Simulation summary

crystal	symmetry	case	theory	remark	atomic volume [Å3/atom]	experiment
Mo1 O5 W1	Amm2	-	GGA-PBE	-	13.4	-
Al2 Ca1 Hf1 O6	Pmma	Pmma order with 33% unlike pairs	GGA-PBEsol	-	9.7	-
NiAs-type CrTe	P63/mmc	+2% biaxial strain in the (0001) plane	GGA-PBE	not the ground state	22.7	unstrained CrTe (P63/mmc): volume 21.31 Å³/atom (diffraction)
Mn1 O9 Ti3 Tl2	C2/m	-	PBE+U	-	14.3	-
ordered Ta₀.₂₅Nb₀.₇₅O₂	Pmmm	-	GGA-PBEsol	-	11.7	-
Co12 P7 Sc2	P6̄	-	GGA-PBE	-	11.5	-
C1 Ir1 Mn3	P4̄m2	-	GGA-PBE	-	11.4	-
Fe1 Ni1 O2	C2/m	-0.5% uniaxial strain along [010]	RPBE	-	9.9	-
Ca4 O8 Pb1 Sn1	P2/m	-2% biaxial strain in the (100) plane	PET-OMAD-S (machine-learned potential)	-	12.9	-
Li6 Si1 Te8 W1	P4̄2m	-1.6% biaxial strain in the (001) plane	PET-MAD-S 1.6 (machine-learned potential)	-	34.9	-
Al3 As1 P2	I4̄m2	-	rev-vdW-DF2	-	21.6	-
2H-CuInO₂	P6₃/mmc	-1.6% biaxial strain in the (11-20) plane	PET-MAD-S 1.6 (machine-learned potential)	-	13.4	unstrained CuInO2 (R-3m): volume 13.60 Å³/atom (diffraction)